Calculated properties

Crystal, Symmetry, Case, Theory, Atomic volume [Å3/atom], experimental value
Sr2ZrRuO6, I4/m, +0.5% uniaxial strain along [100], GGA-PBE, 13.3, -
rhombohedral Cu5Ge2, "R-3m, #166", -, GGA-PBEsol, 13.3, -
rhombohedral ZnMgTe2, "R-3m, #166", -, GGA-PBE, 25.5, -
AlSb, F-43m, +3% biaxial strain in the (001) plane, SevenNet-0 (machine-learned potential), 30.9, unstrained AlSb (F-43m): volume 28.86 Å³/atom (diffraction)